{"formula": "RuPdSi₄", "sg": "R-3m", "case": "neutral V_Ru center, 24-atom supercell", "xc": "r2SCAN", "N(E) within ~0.4 eV of EF [states/eV per atom]": 0.321}
{"formula": "ordered Sr₂Mo₀.₅W₀.₅CrO₆", "sg": "I4/mmm", "xc": "LDA", "remark": "not the ground state", "N(E) within ~0.4 eV of EF [states/eV per atom]": 0.328, "DOS spin polarization near EF [%]": 28.12, "maximum local spin moment [μ_B]": 2.083}
{"formula": "Heusler CrFe₂Al", "case": "neutral V_Cr center, 32-atom supercell", "xc": "PBEsol", "remark": "doubtful", "N(E) within ~0.4 eV of EF [states/eV per atom]": 0.898}
{"formula": "VMn₂Al", "sg": "Fm-3m", "xc": "WC", "remark": "doubtful", "N(E) within ~0.4 eV of EF [states/eV per atom]": 0.838, "DOS spin polarization near EF [%]": -59.00, "maximum local spin moment [μ_B]": 1.679, "experiment": "ordered moment 1.5 μB (for Mn, give or take 0.3, by neutron diffraction)"}